Computed values

Task: estimate the AM05 result for cubic Ta (Im-3m, cubic) (under 10 GPa).
Answer: density of electronic states g(E) within roughly 0.2 eV on either side of the Fermi level 1.235 states/eV per atom, mean magnitude of the group velocity on the Fermi surface 6.508 10⁵ m/s, intraband plasma frequency ωp (isotropic average) 9.547 eV and product of resistivity and electron mean free path, averaged over directions 3.967 10⁻¹⁶ Ω m²
As measured, Ta (Im-3m) at ambient pressure has a plasma energy of 7.2 eV (295 K, Drude fit).

Q: What does DFT (PBEsol) give for PbAl2Te4 (I422)?
A: The electron band mass is 0.16 mₑ.

Task: estimate the DFT (PBE) result for alpha-Zr (P63/mmc) (remark: doubtful).
Answer: mean magnitude of the group velocity on the Fermi surface 2.987 10⁵ m/s

Q: What does HSE06@PBE give for orthorhombic O5Ta2 (Pmm2, orthorhombic) (under 20 GPa)?
A: The theoretical Eg (direct) is 4.537 eV.
As measured, O5Ta2 (Amm2) at ambient pressure has a band gap of 4.0 eV (powder, diffuse reflectance).

Task: estimate the DFT (PBE) result for monoclinic Cl2H4MnO2 (C2/m, monoclinic).
Answer: calculated density 2.137 g/cm³, mean nearest-neighbor separation 1.386 Å, lattice parameter along the a axis 7.981 Å, b-axis length 8.680 Å, c 3.747 Å and lattice parameter β (conventional cell) 104.2 deg
In experiments on it, the density is 2.272 g/cm³ (pycnometry) and a = 7.406, b = 8.803, c = 3.688 Å (298 K, X-ray powder diffraction, on the paper's own axes).

Task: estimate the vdW-DF-cx result for tetragonal AlLa2MnO6 (P4/mmm, tetragonal) (under 8 GPa) (remark: doubtful).
Answer: net magnetic moment μ 0.34 μB/atom

Task: estimate the GW (G0W0 from PBE) result for zinc-blende GeSi (F-43m, cubic).
Answer: theoretical Eg (direct) 2.455 eV

Q: What does DFT (PBEsol) give for rhombohedral C2CuInO6 (R-3, rhombohedral) (remark: doubtful: the gap is so narrow that the bands may be inverted)?
A: The hole effective mass (harmonic mean over directions) is 5.627 mₑ.

Task: estimate the r²SCAN+D3(BJ) result for cubic AlBa2O6Ta (Fm-3m, cubic) (initial structure: C2/m).
Answer: volume per atom 12.6 Å³/atom

Q: What does DFT (PBEsol) give for IrO2 (P42/mnm) (-2% uniaxial strain along [110])?
A: The volume per atom is 10.4 Å³/atom.
When unstrained IrO2 (P42/mnm) is measured, the volume is 10.68 Å³/atom (diffraction).

Q: What does DFT (PBE) give for hexagonal CuLuSn (P6_3mc, hexagonal) (biaxial ε∥ = +1.6%, (10-10) plane)?
A: The density of electronic states g(E) within roughly 0.2 eV on either side of the Fermi level is 0.152 states/eV per atom.

Task: estimate the PBE+U result for a two-dimensional (2D) nanosheet of BrCrO (in-plane εxx = εyy = -3%).
Answer: electron affinity (EA) 4.87 eV

Q: What does DFT (LDA) give for antiperovskite ClLi3O?
A: The heat of formation is -2.07 eV atom⁻¹.

Task: estimate the DFT (LDA) result for Ag2PNS4 (Cm).
Answer: volume per atom 17.7 Å³/atom

Task: estimate the PET-OMAD-S (machine-learned potential) result for orthorhombic GaPt2Sb (Pmn2_1, orthorhombic) (biaxial ε∥ = -1.2%, (001) plane).
Answer: volume per atom 17.5 Å³/atom

Task: estimate the DFT (PBEsol) result for rhombohedral BiMn2O6Sc (R3, rhombohedral) ([0001] axis strained uniaxially by +1.2%).
Answer: largest single-site spin moment (m_max) 3.974 Bohr magnetons, strain energy 0.511 meV/atom and uniaxial tensile stress (negative in compression) 1.462 GPa